At the HSE06@PBE level, monoclinic Mg<sub>2</sub>GeSiN<sub>4</sub> [Pc] (uniaxial [100] strain of +2%) shows a computed band gap of 4.90 eV.
At the LAK level, HfTi3Si4 [P21/m] shows a computed band gap of 0.00 eV.
According to PBE0, monoclinic InTaS<sub>2</sub>Se<sub>2</sub> [Pm] (+1% equibiaxial strain in (100)) has a computed band gap of 1.38 eV.
At the r2SCAN meta-GGA level, tetragonal LaAlSi [I4<sub>1</sub>md] (+1% equibiaxial strain in (001)) shows a computed band gap of 0.00 eV.
According to PBE0, trigonal CdZnSSe [P3m1] (at 4 gigapascals) has a computed band gap of 2.49 eV. In the lab, Cd0.5Zn0.5S0.5Se0.5 (wurtzite, P63mc) shows a band gap of 2.45 eV (film, 300 K, optical transmission).
At the GGA-PBE level, monoclinic Li2ZrO3 [C2/c] (-1% biaxial strain in the (001) plane) shows a computed band gap of 3.94 eV. In the lab, unstrained Li2ZrO3 (C2/c) shows a smallest direct gap of 5.5 eV (powder, UV-vis diffuse reflectance).
According to PBE0, cubic GaY<sub>3</sub>N<sub>4</sub> [P-43m] has a computed band gap of 2.23 eV.
According to SCAN, rocksalt germanium(II) sulfide [Fm-3m] (at 5 gigapascals) has a computed band gap of 0.00 eV. Experiment gives GeS (Pnma) at ambient pressure a band gap of 1.6 eV.
According to GGA-PBE, hexagonal LiScTa [P6<sub>3</sub>/mmc] has a computed band gap of 0.00 eV.
According to GGA-PBEsol, trigonal HfTi<sub>2</sub>N<sub>3</sub> [P-3m1] (+1.6% (11-20) biaxial strain, out-of-plane dimension fixed) has a computed band gap of 0.00 eV.
According to GW (G0W0 from PBE), zinc-blende CdTe [F-43m] (-0.5% uniaxial strain along [111]) has a computed band gap of 1.45 eV. Experimentally, unstrained CdTe (F-43m) has a band gap of 1.44 eV (298 K).
According to DFT-LDA, trigonal Mg<sub>2</sub>Zn<sub>2</sub>S<sub>3</sub>Se [P3m1] has a computed band gap of 1.76 eV.
At the GW (G0W0 from PBE) level, hexagonal indium(II) telluride [P-6m2] shows a computed band gap of 0.70 eV. In the lab, InTe (tetragonal TlSe-type, I4/mcm) shows a band gap of 0.4 eV (77 K, scanning tunnelling spectroscopy).
According to GGA-PBEsol, tetragonal Ag<sub>2</sub>Cu<sub>2</sub>PF [P4mm] has a computed band gap of 0.00 eV.
At the GGA-PBE level, tetragonal BaCaTi<sub>2</sub>O<sub>6</sub> [P4/mmm] (-0.8% equibiaxial strain in (110)) shows a computed band gap of 1.83 eV.
According to r2SCAN meta-GGA, cubic ScSn<sub>2</sub> [Fd-3m] has a computed band gap of 0.00 eV.